Calculated properties

ordered SnSe₀.₅Te₀.₅ (P4mm) / LDA / near-Fermi-level density of states (DOS, window half-width ≈ 0.2 eV): 0.425 states/eV per atom / mean carrier speed at the Fermi energy: 6.840 10⁵ m/s
ZnS (P3m1) / GGA-PBEsol / cell volume per atom: 19.1 Å³/atom; vs measured: ZnS (P63mc): volume = 19.81 Å³/atom (diffraction)
La₂NiSnO₆ (lanthanum nickel tin oxide) (P4/mmm), cell parameters taken from La₂NiGeO₆ / GGA-PBEsol / mean nearest-neighbor separation: 2.033 Å / ⟨dNN⟩ (Sn site, 6-fold coordination): 1.934 Å
C14 Laves phase TiFe₂, +1% equibiaxial strain in (112̄0) / MACE-MPA-0 (machine-learned potential) / energy difference ΔE with respect to the unstrained lattice: 2.117 meV per atom / ⟨σ∥⟩ (tension positive): 2.609 GPa
ZnBi₂TiO₆ (zinc bismuth titanium oxide) (Amm2) / GGA-PBE / cell volume per atom: 15.6 Å³/atom
Ba2SrSi6 (P-3m1) / PBE+D3 (remark: doubtful: it includes the strain energy of another functional's geometry) / formation enthalpy: -0.39 eV/atom
SnO, sheet, -1% biaxial strain in its plane / SevenNet-l3i5 (machine-learned potential) / lowest optical phonon frequency at Γ (imaginary shown as negative): 93.81 cm⁻¹
BaSrTiSnO₆ (F4̄3m) / RPBE (remark: doubtful) / hole eff. mass (directional harmonic avg.): 1.119 m_0
ordered WGe₀.₈Si₁.₂ (Cm), +1% equibiaxial strain in (001) / GGA-PBEsol / maximum first-shell bond length around germanium: 2.769 Å / strain along the (001) plane normal: -0.386 %
intermetallic LaPt₃Ga₂ (P6/mmm) / GGA-PBEsol / near-Fermi-level density of states (DOS, window half-width ≈ 0.2 eV): 0.349 states/eV per atom
SrBi₂O₆ (strontium bismuth oxide) (P3̄1m) / MS2 / me*: 0.39 m_0
Cs₂LiSbBr₆ (Amm2) / GGA-PBE / me*: 0.15 m_0
WTiO4 (Cmmm), +2.4% uniaxial strain along [001] / GGA-PBE / calculated energy gap: 0.00 eV
intermetallic CoCu₂ (P3̄m1), cell parameters taken from PtCu₂ / PET-OMat-S (machine-learned potential) (remark: without LO-TO splitting) / ω_max(Γ): 198 cm⁻¹
zinc-blende GaP (F-43m), -1% uniaxial strain along [110] / GGA-PBEsol (remark: without LO-TO splitting) / ω_max(Γ): 360 cm⁻¹; vs measured: unstrained GaP (zinc blende, F-43m): highest zone-centre phonon = 367.3 cm⁻¹ (300 K, Raman scattering)
WS₂ (tungsten sulfide) (P6₃/mmc), +3.6% equibiaxial strain in (0001) / PBE+D3(BJ) / energy difference ΔE with respect to the unstrained lattice: 39.01 meV per atom / ⟨σ∥⟩ (tension positive): 9.596 GPa